DFT results

When InN in P42/mnm is calculated with PET-OMat-S (machine-learned potential), the volume is 16.8 Å³ per atom. Experiment gives InN (P63mc) a volume of 15.39 Å³/atom (diffraction). When HfScNb2 in Cmm2, No. 35 is calculated with PET-OMat-S (machine-learned potential), the volume is 20.7 Å³ per atom. We ran r2SCAN+D3(BJ) on CsLuTe2 in R-3m, No. 166 and found that its volume is 37.6 Å³ per atom. When Zr4S5Se2Te in P3m1, No. 156 is calculated with r2SCAN+D3(BJ), the volume is 24.6 Å³ per atom. When BaSrAu2P2 in I-4m2, No. 119 (1/1 SL) is calculated with DFT-PBEsol, the volume is 23.6 Å³ per atom. We ran DFT-HSE06 on RbBrCl2 in R-3m, No. 166 and found that its volume is 32.2 Å³ per atom. We ran DFT (LDA) on CdHgSe2 in P-4m2, No. 115 (1/1 SL) and found that its volume is 27.5 Å³ per atom. We ran SevenNet-l3i5 (machine-learned potential) on MoNi3 in Pm-3m, No. 221 and found that its volume is 11.9 Å³ per atom. Experimentally, MoNi3 (Pmmn) has a volume of 11.90 Å³/atom (diffraction). When AgLaPd2Al2 in P-3m1 is calculated with DFT-PBEsol, the volume is 18.9 Å³ per atom. We ran r2SCAN+rVV10 on HfTiCr4 in Pmma, No. 51 (2/2 SL) and found that its volume is 13.8 Å³ per atom. When Na2NiCuAs2 in P-6m2, No. 187 is calculated with DFT-r2SCAN, the volume is 19.9 Å³ per atom. We ran r2SCAN+D3(BJ) on CdI2-type SiS2 and found that its volume is 18.1 Å³ per atom. In the lab, SiS2 (I-42d) shows a volume of 21.34 Å³/atom (diffraction). When CrMoAs4 in P-6m2, No. 187 (1/1 SL) is calculated with DFT (LDA), the volume is 17.4 Å³ per atom. We ran DFT (LDA) on galena (PbS) in Fm-3m, No. 225 and found that its volume is 24.9 Å³ per atom. When it is measured, the volume is 25.98 Å³/atom (200 K, diffraction). When ZrTaSiGe3 in Pmm2, No. 25 (2/2 SL) is calculated with DFT-r2SCAN, the volume is 16.7 Å³ per atom. We ran DFT-PBEsol on RbGaAsH in P63mc, No. 186 and found that its volume is 22.8 Å³ per atom. We ran MACE-MPA-0+D3(BJ) (machine-learned potential) on Cs2Tl2NiPdSe4 in Pmm2 (1 + 1 superlattice) and found that its volume is 29.2 Å³ per atom. We ran DFT-r2SCAN on MoWBC2 in Imm2, No. 44 (1/1 SL) and found that its volume is 9.3 Å³ per atom. When MgCdSc4O2 in R-3m (2 + 2 superlattice) is calculated with DFT-PBEsol, the volume is 16.5 Å³ per atom. When Gd2VAsO8 in Pmma, No. 51 (2/2 SL) is calculated with DFT-PBEsol, the volume is 13.5 Å³ per atom. When cubic TiAl3 is calculated with DFT-PBEsol, the volume is 15.4 Å³ per atom. We ran TM on Rb2Sn2AsBi in P3m1, No. 156 and found that its volume is 36.3 Å³ per atom. When V6MoFe in Pm-3 is calculated with DFT-r2SCAN, the volume is 13.2 Å³ per atom. We ran MACE-MPA-0 (machine-learned potential) on SnGeO4 in Pmma (2 + 2 superlattice) and found that its volume is 12.6 Å³ per atom.